crystal & symmetry & case & theory & remark & volume [Å³/atom] & experiment \\
\hline
Al4As3Sb & R3m & +3.6% biaxial strain in the (10-10) plane & PET-OMAD-S+D3(BJ) (machine-learned potential) & - & 24.7 & - \\
Ga$_2$NSb & P3m1 & - & DFT-r2SCAN & - & 18.9 & - \\
cubic PTO & - & at 8 GPa & DFT-PBE & - & 12.0 & PbTiO3 (P4mm) at ambient pressure: volume = 12.66 Å³/atom (90 K, diffraction) \\
CuZr & Cm & - & DFT-PBE & - & 17.7 & - \\
Ti$_2$SSe$_2$Te & P3m1 & -1.5% biaxial strain in the (0001) plane & rev-vdW-DF2 & - & 22.1 & - \\
tungsten mononitride & P6$_3$mc & +1% biaxial strain in the (0001) plane & DFT-r2SCAN & - & 11.9 & unstrained WN (P-6m2): volume = 10.23 Å³/atom (diffraction) \\
TaSbO$_5$ & Amm2 & -0.8% uniaxial strain along [010] & DFT-PBEsol & - & 13.8 & - \\
Heusler AlFe$_2$Mn & - & +0.8% uniaxial strain along [110] & DFT-PBEsol & not the ground state & 11.0 & - \\
ZnS & P63mc & +2% biaxial strain in the (0001) plane & Stillinger-Weber (force field) & - & 20.1 & unstrained ZnS (4-layer polytype, P63mc): volume = 19.81 Å³/atom (diffraction) \\
In₆TeSSe₄ & Cm & -2.4% biaxial strain in the (001) plane & PBE+D3(BJ) & - & 26.5 & - \\
BaAl2TiO6 & P4/mmm & - & rigid-ion Morse (force field) & - & 10.7 & - \\
Al$_3$GaInP$_5$ & Imm2 & -2.4% biaxial strain in the (010) plane & PBE+D4 & - & 20.6 & - \\
CuW & P4/mmm & - & DFT-PBE & - & 14.0 & - \\
Li2NiCo3O8 & R3m & at 4.5 GPa & DFT-PBE & - & 9.1 & - \\
SnHf3Ge4 & P3m1 & - & DFT-PBE & - & 26.8 & - \\
In$_2$CuTe$_4$ & I$\bar{4}$ & +2% biaxial strain in the (100) plane & MACE-MPA-0 (machine-learned potential) & - & 34.2 & - \\
LiHTa$_2$O$_6$ & R3 & - & DFT-PBE & - & 9.9 & - \\
Ti$_3$Na$_2$Cl$_8$ & R3m & - & DFT-PBEsol & - & 20.9 & volume = 22.04 Å³/atom (diffraction) \\
VW3 & Cmmm & -0.5% biaxial strain in the (001) plane & DFT-PBE & - & 15.4 & - \\
Cd$_4$SSe$_2$Te & Pmm2 & +1% uniaxial strain along [010] & Stillinger-Weber (force field) & - & 28.5 & - \\
Ba$_2$H$_3$NSe$_6$ & P$\bar{6}$2m & - & DFT-PBEsol & - & 23.3 & - \\
tantala & Cmmm & -1% biaxial strain in the (100) plane & PET-MAD-S 1.6 (machine-learned potential) & - & 13.6 & unstrained Ta2O5 (Pmmm): volume = 12.73 Å³/atom (diffraction) \\
SnNi$_2$Nb$_8$Si & P422 & +2.25% biaxial strain in the (110) plane & DFT-PBEsol & - & 16.9 & - \\
NbO2 & I41/amd & - & DFT-PBEsol & doubtful & 11.6 & NbO2 (I41/a): volume = 11.71 Å³/atom (diffraction) \\